Q: What does DFT-LDA give for WMoS2Se2 (P3m1)?
A: The calculated largest gap near EF is 0.682 eV and the calculated energy gap between occupied and unoccupied states is 0.682 eV.
In experiments on WMoS2Se2 (alloy, P63/mmc), the optical gap is 1.74 eV (nanostructure, UV-Vis absorbance).